First-principles data

When TeO3 (R-3c) is measured, the band gap is 3.25 eV (VF3-type rhombohedral (phase I, beta-TeO3), powder). Calculations on tellurium(VI) oxide (TeO3) [R-3c, No. 167] with HSE06 yield a calculated band gap of 3.02 eV. Calculations on As6 Nb5 [P6_3/mmc, No. 194] with r2SCAN yield a calculated band gap of 0.00 eV. With HSEsol, we obtain for As8 Sn2 Sr4 Th3 [P-3m1, No. 164] a calculated band gap of 0.00 eV. With r2SCAN, we obtain for Co18 Fe6 Ge1 K3 P14 [Cmm2, No. 35] a calculated band gap of 0.00 eV. With r2SCAN, we obtain for Cs1 Ir2 O4 [P2_1/m, No. 11] a calculated band gap of 0.00 eV. With r2SCAN+rVV10, we obtain for Ru3BiSb5 [Pmn21] a calculated band gap of 0.10 eV. Calculations on Hf9 N32 Y20 [R32, No. 155] with HSE06 yield a calculated band gap of 1.69 eV. Calculations on Ti3BN [Pnma] with r2SCAN yield a calculated band gap of 0.00 eV.